NiGaAl [F-43m] | PBEsol | incompressibility: 123 GPa
LaPt2ZnSi2 [P-3m1] | MACE-MPA-0 (machine-learned potential) | incompressibility: 117 GPa
CoAl2 [I4/mmm] | optPBE-vdW | incompressibility: 138 GPa
IrAg2In3 [P2/m] | PBEsol | incompressibility: 106 GPa
calcite-type scandium orthoborate | r2SCAN | incompressibility: 176 GPa [experimental value: bulk modulus = 166 GPa (synchrotron powder XRD in a diamond anvil cell at room temperature)]
TaVPd2Al2 [P-4m2] | PBEsol | incompressibility: 155 GPa
Hf2PtAu [Cmmm] | PBEsol (remark: doubtful: it relaxed to a cell whose proportions differ from the given one's by over 8%) | incompressibility: 178 GPa
ZrRuNiAl [F-43m] | vdW-DF3-opt2 | incompressibility: 178 GPa
ordered Mg0.75Cd0.25O [P-43m] | SevenNet-0 (machine-learned potential) | incompressibility: 109 GPa
LuScCu4O8 [I-4] | MACE-MPA-0 (machine-learned potential) | incompressibility: 169 GPa
ordered Cs0.5Rb0.5ZnSb [P-3m1] | PBEsol | incompressibility: 27 GPa
In6NP5 [P3m1] | PBEsol | incompressibility: 71 GPa
strontium metaniobate (SrNb2O6) [C2/m] | PBEsol | incompressibility: 95 GPa
ordered AgIn0.5Ga0.5O2 [P-6m2] | PET-MAD-S 1.6 (machine-learned potential) | incompressibility: 134 GPa
PbZnBr2I2 [C2/m] | rVV10 | incompressibility: 21 GPa
ordered Mg0.2Zn0.8S [I-4m2] | PET-MAD-S 1.6 (machine-learned potential) | incompressibility: 72 GPa